[DFT (PBEsol)] TlCo2Se2 in I4/mmm: calculated band gap = 0.00 eV
[DFT (r2SCAN)] LiZnVO4 in Pc: calculated band gap = 3.63 eV
[HSEsol] NdAgTe2 in P-3m1 (remark: 4f levels left out): calculated band gap = 0.85 eV
[r²SCAN+rVV10] libethenite-type Zn2(PO4)(OH): calculated band gap = 3.70 eV
[DFT (r2SCAN)] BaTc2As2 in I4/mmm: calculated band gap = 0.00 eV
[DFT (r2SCAN)] FeRuAl2 in I4/mmm: calculated band gap = 0.00 eV
[DFT (r2SCAN)] Ag2VO4 in C2/m: calculated band gap = 0.22 eV
[r²SCAN+rVV10] BaAu2 in Fm-3m: calculated band gap = 0.00 eV
[hybrid DFT (HSE06)] Ca2LaSbO6 in P21/c: calculated band gap = 5.35 eV
[r²SCAN+rVV10] BaPb(BO3)2 in R-3: calculated band gap = 2.58 eV
[DFT (r2SCAN)] LuMg2Cr3S8 in R-3m: calculated band gap = 1.78 eV
[r²SCAN+U] Cd6FeO8 in I4/mmm: calculated band gap = 0.23 eV
[r²SCAN+rVV10] MnBr2 in P-3m1: calculated band gap = 2.44 eV
[hybrid DFT (HSE06)] Cs3Sc2Sb3 in C2/m: calculated band gap = 1.46 eV
[hybrid DFT (HSE06)] wurtzite GaP in P63mc: calculated band gap = 2.17 eV; vs experiment: GaP (P63mc): band gap 2.19 eV (nanostructure, film, 10 K, photoluminescence excitation)
[r²SCAN+rVV10] RbSrBr3 in Pm-3m: calculated band gap = 4.52 eV